formula  space group  system  method  remark  ionization potential [eV]  lab value
AlVC2  P63mc  (10-10) surface, 14.3 Å film  PBEsol  -  5.2  -
boron antimonide (BSb)  Fmm2, No. 42  freestanding sheet, 1-layer  LDA  -  4.8  -
BiSbSeTe₂  -  freestanding sheet  PBE  doubtful  5.2  -
BiSbS₃  -  freestanding sheet  PBE  doubtful  5.7  -
rock-salt barium monoxide (001)  Fm3̄m, No. 225  8.4 Å thick  HSE06  -  3.8  BaO (Fm-3m): ionisation energy = 5 eV (photoemission threshold)
Cd4HgSSe4  R3m  (11-20) surface, 8.6 Å film  PBE  -  5.6  -
alpha-SnSe  Pnma  sheet, 2 layers  LDA  -  4.6  SnSe (orthorhombic (GeS-type, Pnma)): ionisation energy = 4.92 eV ((100) face, XPS secondary cut-off)
AlGa₂N₃ (010)  Imm2, No. 44  18.9 Å thick  PBEsol  -  5.9  -
Pb₃CdO₄  P4mm, No. 99  freestanding sheet, number of layers: 2  PBE0@PBE  doubtful  5.3  -
ordered PbTe₀.₅S₀.₅ (112̄0)  R3̄m, No. 166  8.7 Å thick  HSE06  -  5.0  -
arsenopyrite iron sulfarsenide (010)  -  11.2 Å thick  PBE  doubtful  4.8  -
HfZrP2Cl2  Pm  sheet, 1 layer  LDA  doubtful  6.7  -
Rb2S3  Cmc21  (100) surface, 3.7 Å film  PBE  -  4.5  -
pyrochroite H₂MnO₂  -  freestanding sheet, 1-layer  LDA+U  not the ground state  2.6  -
cubic barium chloride (110)  Fm3̄m, No. 225  10.3 Å thick  HSEsol  -  7.2  -
ferroelectric lithium tantalate (112̄0)  -  5.2 Å thick  r2SCAN  -  6.6  -
Ga4SeS3  Cm  sheet, 1 layer  PBE+D3(BJ)  doubtful  6.2  -
wurtzite ZnO  P63mc  (10-10) surface, 5.7 Å film  PBE  -  5.8  ionisation energy = 8 eV ((10-10) face)
ordered Sn₀.₅Ge₀.₅O₂ (010)  P2₁/c, No. 14  9.9 Å thick  PBE  -  7.6  -
Bi₂LaLi₃  -  (101̄0) thin film, roughly 12 Å in thickness, outermost Li sites occupied by Cu  HSE06  doubtful: the step to a band edge, which was taken from another method's bands, may not hold here  4.6  -
Ag2S  Cmcm  (100) surface, 4.6 Å film  PBEsol  -  5.6  -
CdSb-type zinc monoarsenide (001)  -  7.6 Å thick  HSE06@PBE  -  5.1  -
tetragonal zirconium dioxide (101)  -  14.7 Å thick  r2SCAN  -  7.0  -
GeSb2SeTe3  R3m  sheet, 2 layers  PBE  doubtful: the k-points may have missed a band edge, or a crossing of bands  4.3  -
Al₂BaTe₄ (100)  I422, No. 97  8.5 Å thick  rev-vdW-DF2  -  5.5  -
ordered Na₀.₅Li₀.₅C (100)  Imm2, No. 44  6.1 Å thick  HSE06@PBE  -  5.9  -
indium(III) phosphide (InP)  -  (110) slab, 4.2 Å thick  PBE  -  5.4  ionisation energy = 5.77 eV (single crystal, (110) face, 1x1 surface)
thallium monoselenide (TlSe)  I4/mcm, No. 140  (101) slab, 10.3 Å thick  LDA  doubtful: the cells may differ in a second way, such as a distortion that only some of them made, so their differences needn't come from the stated change  5.2  -
AgLi₄Cl₅ (100)  I4/mmm, No. 139  3.7 Å thick  HSE06  -  7.4  -
ordered PbSe₀.₅S₀.₅  -  freestanding sheet  LDA  doubtful  6.8  -
ordered Rb₀.₅Li₀.₅F (001)  C2/c, No. 15  3.9 Å thick  PBEsol  -  6.1  -
2H-cadmium(II) iodide  -  freestanding sheet, number of layers: 4  MS2  -  6.5  -